DFT results

Within HSE06+D3(BJ), rhombohedral HfSn2Se6 (R-3, #148) (uniaxial [11-20] strain of +1.2%) is found to have a volume of 24.8 Å³/atom.
Within MS1, tetragonal NiCu2Al4 (I4/mmm, #139) is found to have a volume of 13.8 Å³/atom.
Within rVV10, monoclinic ZrTiTe4 (C2/m, #12) (uniaxial [100] strain of +2.4%) is found to have a volume of 30.1 Å³/atom.
Within PET-OMAD-S (machine-learned potential), tetragonal CO2 (carbon dioxide) (I-4m2, #119) is found to have a volume of 8.0 Å³/atom. When CO2 (Pa-3) is measured, the volume is 14.82 Å³/atom (150 K, diffraction).
Within PET-OMAD-S+D3(BJ) (machine-learned potential), monoclinic Mo2S2SeTe (Cm, #8) ((100)-plane biaxial strain: +1%) is found to have a volume of 18.5 Å³/atom.
HfPtCu4 (F-43m) was studied in SOGGA11, where its volume equals 14.2 Å³/atom.
Within PBEsol, tetragonal Na2GeMoN4 (I-4, #82) is found to have a volume of 14.2 Å³/atom.
Within TM, W2RuNi (P4/mmm) is found to have a volume of 13.9 Å³/atom.
Within PET-OMat-S (machine-learned potential), cubic ZrPd2Mg (Fm-3m, #225) is found to have a volume of 17.6 Å³/atom.
Within r²SCAN+D3(BJ)-ATM, rhombohedral RbLi2InCl6 (R-3, #148) is found to have a volume of 27.4 Å³/atom.
TaAg3 (P-6m2) was studied in MACE-MPA-0 (machine-learned potential), where its volume equals 17.9 Å³/atom.
Within r²SCAN+rVV10, AlCl3 (R-3) is found to have a volume of 21.8 Å³/atom. Experimentally, AlCl3 (C2/m) has a volume of 22.09 Å³/atom (diffraction).